DFT results

With LDA, we obtain for GeHf2O6 in C222 a CBM effective mass of 0.63 m_e.
Calculations on tetragonal CuO2Sn in P4mm with MACE-MPA-0 (machine-learned potential) (remark: doubtful: it includes the strain energy of another functional's geometry) yield an enthalpy of formation of -0.95 eV atom⁻¹.
Calculations on La3FeAl2O9 in P4/mmm (+2.4% biaxial strain in the (001) plane) with PBEsol yield a V/N of 11.1 A^3/atom.
With r2SCAN+rVV10, we obtain for TiSnS3Se in P3m1 (remark: doubtful: the gap is so narrow that the bands may be inverted) a CBM effective mass of 0.67 m_e.
Calculations on alpha-manganese sulfide in Fm-3m (+1.2% biaxial strain parallel to (001)) with PBE (remark: not the ground state) yield a magnetization M of 2.29 μB/atom.
With LDA, we obtain for CuPt-ordered Ga0.5Al0.5As (at 1.5 GPa) a lowest Γ-point phonon frequency excluding acoustic modes (imaginary reported as negative) of 63.09 cm-1.
With MACE-MPA-0 (machine-learned potential), we obtain for rhombohedral MgSiAs2 (magnesium silicon arsenide) in R-3m a compression modulus of 74 GPa.
With PBE, we obtain for orthorhombic FeNi2Pt in Pmm2 (-1.5% biaxial strain parallel to (001)) an a-axis lattice constant of 3.603 Å, a lattice parameter b of 3.657 Å, a c of 7.480 Å, a ρ_calc of 12.41 g/cm^3, a mean nearest-neighbour distance of 2.531 Å and a shortest Fe–neighbor distance in the first coordination shell of 2.490 Å.
Calculations on tetragonal ordered In0.5Ga0.5Te in P4/mmm with PBEsol+D3(BJ) yield a V/N of 25.7 A^3/atom.
Calculations on orthorhombic ordered Sr0.5Ca0.5ZrO3 in Imm2 with LDA+U yield a CBM effective mass of 0.70 m_e.
With PBE+D3(BJ), we obtain for hexagonal ZnGeN2 (zinc germanium nitride) in P-6m2 a V/N of 12.8 A^3/atom. Measurements on ZnGeN2 (Pna21) find a volume of 11.40 Å³/atom (diffraction).
With PBEsol, we obtain for tetragonal AlGaHgSe4 in I-4 a V/N of 25.3 A^3/atom.